First-principles data

r²SCAN predicts that K2Ag2TiS4 (P1) has a volume per atom of 25 Å³ per atom. SevenNet-l3i5 (machine-learned potential) gives Ta2CrFe3 (R-3m) a volume per atom of 13 Å³ per atom. PBEsol predicts that Cd2Si2As3P (C2) has a volume per atom of 23 Å³ per atom. r²SCAN gives Nb3MoCu2Al6 (P3m1) a volume per atom of 15 Å³ per atom. PBEsol predicts that CsRbNiCl5 (Imm2) has a volume per atom of 30 Å³ per atom. SevenNet-l3i5 (machine-learned potential) gives HfZr2Ga2 (P4/mbm) a volume per atom of 20 Å³ per atom. r²SCAN+D3(BJ) predicts that ordered Al1.5In0.5Se5 (P1) has a volume per atom of 26 Å³ per atom. rev-vdW-DF2 gives Te4O6Cl3F (P1) a volume per atom of 19 Å³ per atom. PBEsol gives ZnInAsSe (R3m) a volume per atom of 26 Å³ per atom. HSE06+D3 gives Ga2Se5 (C2/m) a volume per atom of 26 Å³ per atom. PBEsol gives HfNbCrN3 (C2/m) (remark: not the ground state) a volume per atom of 10 Å³ per atom. PET-OMat-S (machine-learned potential) gives Nb6C5N (P-31m) a volume per atom of 11 Å³ per atom. PBEsol predicts that Ba2CuO2IBr (I4mm) (remark: doubtful: it relaxed to a cell whose proportions differ from the given one's by over 8%) has a volume per atom of 23 Å³ per atom. PBEsol gives Li2CuAgO4 (Pmm2) a volume per atom of 11 Å³ per atom. r²SCAN predicts that Sc2TiZnN (P4/mmm) has a volume per atom of 16 Å³ per atom. r²SCAN gives Sc4S5Se (C2/m) a volume per atom of 22 Å³ per atom. Experiment gives LiScSi2O6 (C2/c) a volume of 11.02 Å³/atom (diffraction). MACE-MPA-0 (machine-learned potential) gives LiScSi2O6 clinopyroxene (C2/c) a volume per atom of 11 Å³ per atom. PET-OMat-S (machine-learned potential) gives SrCd2SbBi (Cm) a volume per atom of 33 Å³ per atom. Stillinger-Weber (force field) gives HgZnTe2 (P3m1) a volume per atom of 31 Å³ per atom. HSE06+D3 gives SiAsS (P-1) a volume per atom of 24 Å³ per atom. PBEsol predicts that ordered Ba2Cu2Te0.5S0.5Se2 (P-1) (remark: doubtful: it relaxed to a cell whose proportions differ from the given one's by over 8%) has a volume per atom of 25 Å³ per atom. PBEsol predicts that Sr3CaZr4O12 (Pm) has a volume per atom of 13 Å³ per atom. PET-MAD-S 1.6 (machine-learned potential) predicts that Pd3Au3Ga2 (P-62m) has a volume per atom of 16 Å³ per atom. PBEsol predicts that Ca4PdAg (P4/mcc) has a volume per atom of 28 Å³ per atom. SevenNet-0 (machine-learned potential) gives Ba2Ca2Au4BiSb3 (Cm) a volume per atom of 29 Å³ per atom. HSE06 predicts that Cu2MnSiS4 (I-42m) has a volume per atom of 19 Å³ per atom. HSE06 predicts that Na3TeH (Pm-3m) has a volume per atom of 21 Å³ per atom. r²SCAN gives Cr2InCl6 (P-31m) a volume per atom of 27 Å³ per atom. MEAM (force field) predicts that CoV (Pm-3m) has a volume per atom of 11 Å³ per atom. r²SCAN gives Cu2HgGeS3Se (Cm) a volume per atom of 21 Å³ per atom. HSE06+D3 gives Te2O3Cl2 (P-1) a volume per atom of 21 Å³ per atom. r²SCAN gives Mo3Ga4 (Immm) a volume per atom of 15 Å³ per atom.